Simulation summary

crystal; space group; system; measured; theory; remark; result
Ca4MgTe5; R-3m; (11-20) surface plane, 4.4 Å thick film; -; DFT-PBEsol; -; theoretical electronic band gap 2.20 eV
Ta5Al3; Fmmm; -; -; DFT-r2SCAN; -; "cell parameter a 9.586 Å; lattice parameter b 9.595 Å; cell parameter along the c axis 11.79 Å"
Ga2Te5; I4/m; chromium on the gallium site (Cr_Ga), 1-in-8 replacement; -; DFT-PBEsol; -; "cell spin magnetic moment 3 μ_B; largest on-site spin moment 3.100 μ_B"
Cs3K2AuAs2; R-3m; (11-20) surface plane, 8.9 Å thick film; -; DFT-r2SCAN; -; "average nearest-neighbor distance 3.052 Å; separation of the film's two opposite outermost atomic planes 6.709 Å; minimum nearest-neighbour distance 2.508 Å"
ordered Ba0.5Ca1.5Ge; Pmc2_1; -; -; r²SCAN+D3(BJ)-ATM+SOC; -; hole effective mass (harmonic mean over directions) 0.382 m_0
Mg4Pt2GaSi; P-6m2; neutral platinum vacancy (V_Pt) (next to 3 Ga), 32-atom simulation cell, with respect to the elemental phases; -; revTPSS; doubtful: it includes the strain energy of another functional's geometry; defect formation energy 3.73 eV
PtZn3; Pmmn; (100) surface plane, 6.5 Å thick film; -; DFT-HSE06; -; theoretical electronic band gap 0.00 eV
SnTiO3; P-1; Ga substituting for Sn, 1 in 6; undoped SnTiO3 (R-3): band gap = 1.82 eV (powder, diffuse reflectance); N12; doubtful; theoretical widest DOS gap near the Fermi level EF 1.117 eV
Na2MnBr2Cl2; Pmm2; -; -; HLE16; -; largest on-site spin moment 4.662 μ_B
RbLi2F3; I4/mmm; (100) surface plane, 5.8 Å thick film; -; optPBE-vdW; -; EA 1.75 eV
Ni3V2O8; Cmce; Ru substituting for V, 1 in 4; -; DFT-PBEsol; doubtful; ΔE_sub 5.77 eV
Sr2CaWO6; P21/c; S substituting for O (site 1 of 3), 1 in 24; -; DFT-HSE06; -; "cell parameter a 5.875 Å; lattice parameter b 5.932 Å; cell parameter along the c axis 10.12 Å; average distance from the dopant site to its nearest neighbor 2.408 Å; relative change in mean atomic volume 3.280 %"
Ca2PtAuN; P4/mmm; P substituting for N, 1 in 8; -; EV93; -; mean density of states in a window of roughly ±0.4 eV centred on EF 0.442 states/eV per atom
TeO2; Ima2; -; TeO2 (amorphous): optical gap = 3.79 eV (UV optical absorption); HISS; -; "theoretical widest DOS gap near the Fermi level EF 4.281 eV; theoretical electronic gap between occupied and empty levels 4.281 eV"
TaNbMo2; Cmm2; -; -; rev-vdW-DF2; -; "mean density of states in a window of roughly ±0.2 eV centred on EF 0.679 states/eV per atom; Fermi velocity averaged over the Fermi surface 5.948 10⁵ m/s"
CrB-type YSi; Cmcm; (001) surface plane, 17.1 Å thick film; -; DFT-HSE06; doubtful: it includes the strain energy of another functional's geometry; E_surf 1.25 J m⁻²